First-principles data

SrAl₂Sb₂ [R3̄m]
functional: LDA
remark: doubtful: it includes the strain energy of another functional's geometry
formation energy: -0.46 eV/atom

RhSn₂ [Fm3̄m]
functional: PBEsol
density of states within about 0.2 eV of the Fermi level: 0.386 states/eV per atom
mean Fermi velocity: 8.418 10⁵ m/s

Ga₂Al₂PBi₃ [Amm2]
functional: PBEsol
lowest optical phonon at the zone centre (negative if imaginary): 23.79 cm⁻¹

GeS₂ [P2₁]
functional: rev-vdW-DF2
volume: 24.5 Å³/atom
measured: GeS2 (I-42d): volume 22.88 Å³/atom (diffraction)

VW₂Mo₅ [I4/mmm]
functional: PBEsol
volume: 15.1 Å³/atom

ScPdP [F4̄3m]
functional: PET-OMat-S (machine-learned potential)
remark: without LO-TO splitting
highest zone-center phonon: 248 cm-1

V4NbB4 [I4/m]
functional: LDA
remark: doubtful: it includes the strain energy of another functional's geometry
formation energy: -0.32 eV/atom

Ca₄Bi₂O [I4/mmm]
functional: r2SCAN+rVV10
formation energy: -1.76 eV/atom

beta-Y₂Si₂O₇ [C2/m], (100)-plane biaxial strain: -0.75%
functional: M05-2X
calculated smallest direct gap: 9.542 eV

RePt₂ [Cmcm]
functional: HISS
volume: 14.6 Å³/atom

CsLiTeCl6 [P312], at 2 GPa
functional: PET-MAD-S 1.6 (machine-learned potential)
volume: 30.0 Å³/atom

CaAuMnSi2 [I-4m2]
functional: HSE03
bulk modulus: 85 GPa

Fe5Ga [C2/m], +2.4% uniaxial strain along [010], other dimensions held
functional: PBEsol
density of states within about 0.2 eV of the Fermi level: 0.616 states/eV per atom
spin polarisation near the Fermi level: 8.18 %
largest spin moment on one atom: 2.321 μB
energy relative to the unstrained cell: 6.681 meV/atom
uniaxial stress, positive in tension: 7.899 GPa

Hf4CN3 [Cmmm]
functional: PBEsol
formation energy: -1.77 eV/atom

Sr₂CdBi₂ [Cmc2₁]
functional: PET-OMat-S (machine-learned potential)
shear modulus (Hill average): 15.32 GPa
Young's modulus (Hill average): 38.36 GPa
Poisson's ratio (Hill average): 0.252
longitudinal speed of sound in a polycrystal: 2.681 km/s
transverse speed of sound in a polycrystal: 1.543 km/s
elastic Debye temperature: 153.9 K

MgRh₅ [R32], at 6 GPa
functional: SCAN+rVV10
density of states within about 0.2 eV of the Fermi level: 1.274 states/eV per atom

Ti₂ZnAl₃ [P6₃/mmc]
functional: PET-OMAD-S (machine-learned potential)
formation energy: -0.35 eV/atom

CsGeAs [P3m1]
functional: PBEsol
lowest optical phonon at the zone centre (negative if imaginary): 66.54 cm⁻¹

LaIn₂BiTe₄ [P2/m], (001)-plane biaxial strain: +3.6%
functional: PBEsol
energy relative to the unstrained cell: 10.12 meV/atom
mean in-plane stress, positive in tension: 1.343 GPa

LaSi₂Al₂ [I4/mmm]
functional: vdW-DF3-opt2
density of states within about 0.2 eV of the Fermi level: 0.537 states/eV per atom

HfIr [P4/mmm]
functional: SevenNet-l3i5 (machine-learned potential)
remark: without LO-TO splitting
highest zone-center phonon: 100 cm-1

TiSe [Pnma]
functional: optB86b-vdW
formation energy: -1.19 eV/atom
measured: TiSe (phase not stated): formation enthalpy -222 kJ/mol (298.15 K, provisional value, uncertainty 42 kJ/mol, phase homogeneity range uncertain, calorimetry)

Sr₆S₅Se [C2/m]
functional: SCAN+rVV10
formation energy: -2.49 eV/atom

LiGa₃As₂Te₂ [P4̄m2]
functional: SCAN+rVV10
formation energy: -0.48 eV/atom